DFT results

BaBi2O4 (space group C2/m) (+1.2% biaxial strain in the (100) plane) was studied in rVV10 (remark: without LO-TO splitting), where its highest phonon wavenumber at q = 0 (without LO–TO splitting) equals 618 cm^-1.

Within rev-vdW-DF2, WVN2 (space group P-6) (remark: doubtful: it includes the strain energy of another functional's geometry) is found to have a ΔHf of -0.90 eV atom⁻¹.

Within r²SCAN, Hg₃Zn₄S₇ (space group I4̄m2) is found to have an atomic volume of 22.1 Å^3/atom.

NaRhF₆ (space group R3̄) was studied in CHGNet 0.3.0 (machine-learned potential), where its B0 equals 19 GPa.

Within DFT-LDA, ZrPtSi (space group Pnma) (remark: doubtful: it includes the strain energy of another functional's geometry) is found to have a ΔHf of -1.25 eV atom⁻¹.

Within BLYP+D3, stannite Cu₂CdSnSe₄ is found to have a lowest ω_opt(Γ) (< 0 if imaginary) of 48.52 cm^-1.

Pt₄S₂Se₅Te (space group P3m1) (+0.5% biaxial strain in the (0001) plane) was studied in r2SCAN+D3(BJ), where its atomic volume equals 20.8 Å^3/atom.

Hf₃VN₄ (space group Pmm2) was studied in GGA-PBEsol, where its B0 equals 281 GPa.

Sr2Bi2O7 (space group Imma) (-1.6% uniaxial strain along [001]) was studied in M06-SX, where its theoretical minimum direct band gap equals 2.415 eV.

Within DFT-LDA, La2InGe3Al4 (space group Amm2) is found to have a density of states within about 0.2 eV of the Fermi energy of 0.428 states/eV per atom.

NaLiGa₂Se₄ (space group I4̄) was studied in r²SCAN (remark: without LO-TO splitting), where its highest phonon wavenumber at q = 0 (without LO–TO splitting) equals 269 cm^-1.

Within HSE, BiMoN3 (space group Cmcm) (-3% biaxial strain in the (001) plane) (remark: without LO-TO splitting) is found to have a highest phonon wavenumber at q = 0 (without LO–TO splitting) of 934 cm^-1.

Within PET-OMat-S (machine-learned potential), Cu2TlAlSe4 (space group I-42m) is found to have a ΔHf of -0.43 eV atom⁻¹.

Within r²SCAN, YSc₃In₂N₆ (space group P3m1) (+4.5% biaxial strain in the (10-10) plane, other dimensions held) (remark: without LO-TO splitting) is found to have a highest phonon wavenumber at q = 0 (without LO–TO splitting) of 577 cm^-1.

Cd₂Hg₂ZnS₅ (space group R3m) was studied in r2SCAN+D4 (remark: doubtful), where its relative permittivity εr (electronic contribution, averaged over directions) equals 7.108 and its long-wavelength index of refraction (isotropic average) equals 2.666.

Within HISS, Y₂Zn₆Mg (space group P3̄m1) is found to have a theoretical E_gap of 0.00 eV.

Within GGA-PBEsol, RbBrF₂ (space group R3̄m) (-2.25% biaxial strain in the (0001) plane, other dimensions held) (remark: without LO-TO splitting) is found to have a highest phonon wavenumber at q = 0 (without LO–TO splitting) of 464 cm^-1.

Within GGA-PBEsol, LaSO₃Cl (space group P2₁/m) is found to have an atomic volume of 22.2 Å^3/atom.

Ba₂SeH₂ (space group P3̄m1) was studied in BEEF-vdW, where its ΔHf equals -1.17 eV atom⁻¹.

MgCd₂ZnTe₄ (space group P4̄2m) was studied in HSE, where its electron band mass equals 0.13 m₀.

Within vdW-DF2, AlB2-type CrB2 (space group P6/mmm) (+0.75% biaxial strain in the (11-20) plane) is found to have a density of states within about 0.2 eV of the Fermi energy of 0.649 states/eV per atom, an average vF of 2.966 10⁵ m/s, a near-EF spin polarization of 52.78 % and a highest spin moment of any atom of 1.729 Bohr magnetons. As measured, CrB2 (P6/mmm) has an ordered moment of 0.5 μB (for Cr, in a cycloidal order, by neutron scattering, on a very thin sample).

Within GGA-PBEsol, Ti₃VSi₂ (space group Cmmm) is found to have an intrinsic resistivity at 300 K of 46.0 μΩ cm.

Al2BAs3 (space group I-4m2) was studied in DFT-LDA, where its lowest ω_opt(Γ) (< 0 if imaginary) equals 82.28 cm^-1.

YbMn₂Sb₂ (space group P3̄m1) was studied in AM05+U (remark: 4f moments left out), where its density of states within about 0.2 eV of the Fermi energy equals 0.377 states/eV per atom and its highest spin moment of any atom equals 3.636 Bohr magnetons. Experiment gives YbMn2Sb2 (P-3m1) an ordered moment of 3.6 μB (trigonal CaAl2Si2-type, for Mn, neutron diffraction).